{"formula": "Li2InGaSe4", "sg": "I-4", "case": "Si substituting for Ga, 1 in 5", "xc": "BEEF-vdW", "remark": "doubtful: it includes the strain energy of another functional's geometry", "substitution energy [eV]": 1.82}
{"formula": "Ag2BrCl3", "sg": "Pm", "xc": "rVV10", "remark": "without LO-TO splitting", "highest zone-center phonon frequency [cm-1]": 233}
{"formula": "InGaTe2", "sg": "I4/mcm", "case": "(101) face, 7.8 Å film", "xc": "DFT-HSE06", "theoretical smallest direct gap [eV]": 0.982}
{"formula": "CoPdAs6", "sg": "C2/m", "case": "Ge_As center (site 3 of 4), 1 in 24", "xc": "PET-OMAD-S (machine-learned potential)", "substitution energy [eV]": -0.11}
{"formula": "RhIn2", "sg": "P-62m", "case": "(10-10) face, 6.4 Å film", "xc": "DFT-PBEsol", "remark": "doubtful", "density of states within about 0.2 eV of the Fermi level [states/eV per atom]": 0.704}
{"formula": "MnRh2Al", "sg": "Fm-3m", "case": "(110) surface, 6.3 Å film", "xc": "DFT-PBEsol", "net magnetic moment [μB/atom]": 1.02}
{"formula": "CaNi2Ga", "sg": "C2/m", "case": "Na substituting for Ca (20-fold site), 1 in 9", "xc": "r2SCAN+rVV10", "substitution energy [eV]": 1.08}
{"formula": "Pb5S2SeTe2", "sg": "Imm2", "case": "(010) face, 9.3 Å film", "xc": "HSEsol", "theoretical band gap [eV]": 1.26}
{"formula": "Mg3Ir2ZnSi2", "sg": "P3m1", "xc": "r2SCAN+SOC", "density of states within about 0.4 eV of the Fermi level [states/eV per atom]": 0.220}
{"formula": "Ga3AlAs4", "sg": "P-4m2", "case": "Si_Ga center (site 1 of 2), 16.7% Si", "xc": "DFT-PBEsol", "theoretical widest gap near the Fermi level [eV]": 0.564, "theoretical gap between filled and empty levels [eV]": 0.000, "experiment": "Ga0.75Al0.25As (alloy, F-43m): band gap = 1.81 eV (film, 300 K, direct, reflectivity)"}
{"formula": "InAlSe2", "sg": "C2/c", "case": "(001) surface, 17.2 Å film", "xc": "HSEsol", "electron affinity [eV]": 3.96}
{"formula": "IrRh2Pt", "sg": "P4/mmm", "case": "(110) face, 5.7 Å film", "xc": "DFT (LDA)", "remark": "doubtful: it includes the strain energy of another functional's geometry", "surface energy [J/m2]": 3.24}
{"formula": "Hf2CrSi2", "sg": "P4/mbm", "case": "(100) surface, 9.6 Å film", "xc": "DFT-r2SCAN", "remark": "doubtful: it includes the strain energy of another functional's geometry", "surface energy [J/m2]": 2.21}
{"formula": "WVS2Se2", "sg": "P3m1", "case": "Vac_S^0 center (site 3 of 4), 36-atom cell", "xc": "DFT-r2SCAN", "density of states within about 0.4 eV of the Fermi level [states/eV per atom]": 0.206, "spin polarisation near the Fermi level [%]": -0.28, "net spin moment of the cell [μB]": 7.86, "largest spin moment on one atom [μB]": 1.635}
{"formula": "La4RhIn", "sg": "C2/c", "case": "(001) face, 8.4 Å film", "xc": "DFT-HSE06", "remark": "doubtful: it includes the strain energy of another functional's geometry", "surface energy [J/m2]": 0.85}
{"formula": "Ti4AuIn3", "sg": "P4/mmm", "case": "(110) face, 10.4 Å film", "xc": "DFT-PBEsol", "density of states within about 0.2 eV of the Fermi level [states/eV per atom]": 1.193}
{"formula": "TiTaNbRh", "sg": "F-43m", "case": "(110) surface, 8.9 Å film", "xc": "HSEsol", "theoretical band gap [eV]": 0.00}
{"formula": "Ba2CuAuO4", "sg": "P4/mmm", "case": "neutral Cu vacancy, 32-atom cell", "xc": "DFT-HSE06", "remark": "doubtful", "net spin moment of the cell [μB]": 4.933}
{"formula": "Cs5CuBi2", "sg": "R-3m", "xc": "MACE-MPA-0 (machine-learned potential)", "volume [Å³/atom]": 48.6}
{"formula": "BaSr7Pb2Te10", "sg": "Amm2", "xc": "DFT-HSE06", "volume [Å³/atom]": 37.7}
{"formula": "TiRuO3", "sg": "P21/m", "case": "Sn_Ti center, 1 in 8", "xc": "PBEsol+DMFT", "largest lasting moment of a d shell in the paramagnet [μB]": 0.031, "largest instantaneous moment of a d shell [μB]": 1.170}
{"formula": "zircon-type praseodymium chromate(V)", "case": "(110) face, 5.1 Å film", "xc": "DFT-r2SCAN", "net magnetic moment [μB/atom]": 0.50}
{"formula": "ZrTiB4", "sg": "P6/mmm", "case": "(11-20) surface, 9.3 Å film", "xc": "BLYP", "density of states within about 0.2 eV of the Fermi level [states/eV per atom]": 0.494}
{"formula": "TiCoGeSi", "sg": "Pmn21", "case": "(100) surface, 5.7 Å film", "xc": "DFT-PBEsol", "density of states within about 0.2 eV of the Fermi level [states/eV per atom]": 0.800}
{"formula": "Nb8Pd", "case": "(001) thin film, about 14 Å thick ({110} on the underlying cubic axes)", "xc": "DFT (LDA)", "density of states within about 0.2 eV of the Fermi level [states/eV per atom]": 1.105}
{"formula": "Hf2Si (dihafnium silicide)", "sg": "I4/mcm", "case": "Ir_Si center, 1 in 8", "xc": "DFT-r2SCAN", "density of states within about 0.4 eV of the Fermi level [states/eV per atom]": 0.628}
{"formula": "rhombohedral double perovskite Ba2BiTaO6", "case": "Co_Ta center, 1 in 4", "xc": "DFT-r2SCAN", "remark": "doubtful", "theoretical widest gap near the Fermi level [eV]": 0.610, "experiment": "Ba2BiTaO6 (R-3): band gap = 3.2 eV (film, 40 nm, optical absorption)"}
{"formula": "VCrFeSi", "sg": "F-43m", "xc": "r2SCAN-L", "density of states within about 0.4 eV of the Fermi level [states/eV per atom]": 0.654, "spin polarisation near the Fermi level [%]": -71.02, "largest spin moment on one atom [μB]": 0.881}
{"formula": "M-yttrium tantalate", "case": "Cd_Ta center, 1 in 4", "xc": "DFT-r2SCAN", "lattice constant a [Å]": 7.053, "lattice constant b [Å]": 11.04, "lattice constant c [Å]": 5.180, "mean distance from the doped site to its 4 nearest neighbours [Å]": 2.165, "change in volume per atom [%]": 2.946}
{"formula": "SrRh6SiAs3", "sg": "P-6m2", "xc": "OFR2", "density of states within about 0.4 eV of the Fermi level [states/eV per atom]": 0.454}
{"formula": "FeCo4Ni7", "sg": "P-1", "case": "(001) face, 6.0 Å film", "xc": "PBEsol+DMFT", "largest lasting moment of a d shell in the paramagnet [μB]": 2.476, "largest instantaneous moment of a d shell [μB]": 2.716}
{"formula": "NiTa2Se6", "case": "Br substituting for Se (site 2 of 3) in a sheet, 1 in 18", "xc": "DFT-r2SCAN", "remark": "doubtful", "work function [eV]": 5.07}